* FeNiSSe in Pmm2, (001)-plane biaxial strain: -1%: rev-vdW-DF2 d_max from Fe to its first coordination shell 2.577 angstrom, (001) out-of-plane strain 1.007 %
* ThCr2Si2-type YIr2Si2, external pressure of 3 GPa: r2SCAN meta-GGA volume 16.1 Å³/atom; vs experiment: YIr2Si2 (P4/nmm) at ambient pressure: volume 16.12 Å³/atom (293 K, diffraction)
* Co5Pd in Cm, spins ferromagnetic: DFT (PBEsol) lattice parameter a 9.216 angstrom, lattice constant b 2.536 angstrom, c-axis length 5.949 angstrom, crystal density 9.919 g/cm3, mean nearest-neighbour distance 2.433 angstrom, β angle of the conventional unit cell 105.0 °
* YNbCoAu in Amm2, ε_[001] = -0.75%, uniaxial: r2SCAN meta-GGA density of states N(E) averaged over approximately EF ± 0.2 eV 0.467 states/eV per atom, Fermi velocity averaged over the Fermi surface 3.819 10⁵ m/s, E_strain 0.202 meV atom⁻¹, longitudinal stress in uniaxial tension (+) or compression (−) -0.294 GPa